Within MACE-MPA-0 (machine-learned potential), Pd3Al [Pm-3m] is found to have a mean atomic volume of 15.0 Å³ per atom. MoV2Ge2 [P4/mbm] was studied in r²SCAN, where its mean atomic volume equals 14.4 Å³ per atom. Within MACE-MPA-0 (machine-learned potential), BaSiP2O8 [C2/m] (under biaxial strain of -1.6% in the (001) plane) is found to have a mean atomic volume of 12.7 Å³ per atom. Within HSE, SnIn3Ag12 [P4/mmm] is found to have a mean atomic volume of 18.8 Å³ per atom. Within GGA-PBEsol, Ge7Si [P-4m2] (-2.4% biaxial strain in the (001) plane) is found to have a mean atomic volume of 21.9 Å³ per atom. Within GGA-PBEsol, Au8AgIn2 [C2/m] is found to have a mean atomic volume of 17.7 Å³ per atom. Al9NiRu2Ti4 [P4mm] was studied in r²SCAN, where its mean atomic volume equals 14.7 Å³ per atom. Within GGA-PBEsol, Cr2WTaC4 [C2/m] is found to have a mean atomic volume of 9.6 Å³ per atom. Cd2Ge3 [C2/m] was studied in optB86b-vdW, where its mean atomic volume equals 21.2 Å³ per atom. rhombohedral perovskite NiLaO3 (uniaxially strained by -1.2% along [1-100]) was studied in r2SCAN+SOC (remark: doubtful: the cells may differ in a second way, such as a distortion that only some of them made, so their differences needn't come from the stated change), where its mean atomic volume equals 11.1 Å³ per atom. Experimentally, unstrained NiLaO3 (R-3c) has a volume of 11.25 Å³/atom (diffraction). Within WC, InCdAg6 [P4/mmm] is found to have a mean atomic volume of 17.6 Å³ per atom. Within PET-OMat-S (machine-learned potential), CaRuN3 [Cmcm] is found to have a mean atomic volume of 13.8 Å³ per atom. Sc6SnTe4S [C2/m] was studied in DFT-LDA, where its mean atomic volume equals 22.5 Å³ per atom. BaSi2 [P4332] was studied in HSE, where its mean atomic volume equals 25.2 Å³ per atom. In experiments on BaSi2 (P-3m1), the volume is 25.20 Å³/atom (diffraction). Within GGA-PBEsol, CaPbAl2O5 [Cm] is found to have a mean atomic volume of 11.9 Å³ per atom. Ni4CoFe [P21/m] was studied in GGA-PBEsol, where its mean atomic volume equals 10.5 Å³ per atom. Within HSE06+D3(BJ), ReWS2Te2 [Cm] is found to have a mean atomic volume of 19.9 Å³ per atom. Within HSEsol, Zr3Bi2Ga [Cmcm] is found to have a mean atomic volume of 23.0 Å³ per atom. CdBa4O5 [I4/m] was studied in rSCAN, where its mean atomic volume equals 19.4 Å³ per atom. Within GGA-PBEsol, Au5AlP [P4/mmm] is found to have a mean atomic volume of 17.1 Å³ per atom. Within GGA-PBEsol, ZrTaCN [R-3m] is found to have a mean atomic volume of 11.5 Å³ per atom. HfSe [P63/mmc] was studied in GGA-PBEsol, where its mean atomic volume equals 18.6 Å³ per atom. HgCu2SiSe4 [I-42m] was studied in r2SCAN0, where its mean atomic volume equals 22.3 Å³ per atom. Co8MoNb2Ta [P3m1] (at 2.5 GPa) was studied in HSE (remark: doubtful), where its mean atomic volume equals 13.1 Å³ per atom. Within SCAN+rVV10, C7H8Se [P21] (at 2 GPa) is found to have a mean atomic volume of 9.1 Å³ per atom. Nb3SeS [Cmcm] was studied in BEEF-vdW, where its mean atomic volume equals 19.8 Å³ per atom. TiTa4SSe9 [R3m] was studied in r2SCAN+rVV10, where its mean atomic volume equals 22.0 Å³ per atom. Within r²SCAN, ordered Sn0.375Ge0.25Si0.375 [P3m1] is found to have a mean atomic volume of 25.9 Å³ per atom. Within rVV10, Bi5InSr2 [I4/mmm] (starting from the I4/mmm structure) is found to have a mean atomic volume of 32.9 Å³ per atom. Hg4CdSe2Te3 [R3m] was studied in GGA-PBEsol, where its mean atomic volume equals 32.2 Å³ per atom. Within r²SCAN, Zn4Mg2Se5S [P1] is found to have a mean atomic volume of 23.3 Å³ per atom. Within EAM (force field), MgTaAg6 [P4/mmm] is found to have a mean atomic volume of 17.8 Å³ per atom.